Simulation summary

KScHf$_{2}$O$_{6}$ (space group #38)
functional: PET-MAD-S 1.6 (machine-learned potential)
V/N: 14 Å^3/atom

rhombohedral Sb (space group R-3m), +1.5% uniaxial strain along [0001]
functional: PBEsol
energy relative to the unstrained structure: 0.544 meV per atom
uniaxial stress σ (positive in tension): 0.545 GPa

Be3Ga (space group P-6m2)
functional: PET-OMAD-S (machine-learned potential)
remark: doubtful: it relaxed to a cell whose proportions differ from the given one's by over 8%
V/N: 11 Å^3/atom

Pb6Sn2Se7Te (space group Pm)
functional: PET-OMAD-S (machine-learned potential)
E$_{form}$: -0.5 eV/atom

TiPt$_{2}$Se$_{6}$ (space group #164), (0001) in-plane biaxial strain of +2.4%, no out-of-plane cell relaxation
functional: GFN1-xTB (tight binding)
computed bandgap energy: 0.0 eV

Cd3SeTe2 (space group Cm), Cm order with 44% unlike pairs
functional: Stillinger-Weber (force field)
V/N: 32 Å^3/atom

wurtzite ZnTe (space group #186)
functional: SevenNet-l3i5 (machine-learned potential)
G$_{H}$: 18.46 GPa
modulus of elasticity (Hill average): 48.58 GPa
elastic stiffness c11: 69.31 GPa
elastic stiffness c12: 35.70 GPa
elastic stiffness c13: 25.06 GPa
elastic stiffness c33: 86.21 GPa
experiment: ZnTe (F-43m): shear modulus = 23.5 GPa, Young's modulus = 61.1 GPa

ZrTiO$_{4}$ (space group #119), biaxially strained by -1% in the (001) plane
functional: PBEsol
lattice strain perpendicular to the (001) planes: 1.407 %

Hf$_{2}$IrNi (space group #123)
functional: AM05
N(E) within ~0.2 eV of E$_{F}$: 0.818 states/eV per atom
average Fermi velocity: 3.639 10⁵ m/s

Sr$_{2}$CdTeO$_{6}$ (space group #12), lattice fixed to that of Sr$_{2}$MgTeO$_{6}$
functional: PBE
electron effective mass: 0.42 m_0

Li2ScAsS4 (space group C2/m)
functional: PBE
E$_{form}$: -1.2 eV/atom

NbCo (space group Pm-3m), -0.5% uniaxial strain along [111]
functional: PBEsol
magnetization M: 0.0 μB per atom

Mg$_{3}$CdZn$_{4}$O$_{8}$ (space group #6)
functional: HSE06
computed minimum vertical band gap: 2.821 eV

Cs4NbPtF12 (space group P-3m1)
functional: PBE
N(E) within ~0.4 eV of E$_{F}$: 0.341 states/eV per atom

BiTaC2 (space group P3m1)
functional: PBE+D3(BJ)
N(E) within ~0.2 eV of E$_{F}$: 0.368 states/eV per atom

HfZrNbN$_{3}$ (space group #107), biaxially strained by -2% in the (110) plane
functional: MACE-MPA-0 (machine-learned potential)
energy relative to the unstrained structure: 17.94 meV per atom
average in-plane normal stress (+ tensile, − compressive): -12.93 GPa

Fe$_{5}$Si$_{3}$ (space group #193)
functional: PBE
N(E) within ~0.4 eV of E$_{F}$: 0.852 states/eV per atom
spin polarization near E$_{F}$: -47.80 %
largest single-site spin moment (m$_{max}$): 1.868 μB
experiment: ordered moment = 1.55 μB (Mn5Si3 type, for Fe, other of two inequivalent Fe sites)

WSnS2Te2 (space group Imm2)
functional: SevenNet-l3i5 (machine-learned potential)
remark: doubtful: it relaxed to a cell whose proportions differ from the given one's by over 8%
V/N: 29 Å^3/atom

HfZr3O8 (space group Amm2), -1% biaxial strain in the (010) plane
functional: HSE06@PBE
computed minimum vertical band gap: 6.222 eV

SnMoS$_{4}$ (space group #187)
functional: rVV10
V/N: 21 Å^3/atom

TiRu$_{2}$NbO$_{8}$ (space group #65)
functional: PBEsol
N(E) within ~0.4 eV of E$_{F}$: 0.530 states/eV per atom
spin polarization near E$_{F}$: -14.12 %

LiIrGa2 (space group Fm-3m)
functional: r2SCAN
V/N: 14 Å^3/atom
experiment: volume = 13.53 Å³/atom (diffraction)

CoAg$_{2}$Cu$_{2}$ (space group #160), biaxially strained by +1.5% in the (0001) plane
functional: EAM (force field)
energy relative to the unstrained structure: 3.954 meV per atom
average in-plane normal stress (+ tensile, − compressive): 2.881 GPa

wurtzite AlSb (space group #186)
functional: PBEsol
electron effective mass: 0.15 m_0
experiment: AlSb (F-43m): electron mass = 0.39 m_e (300 K)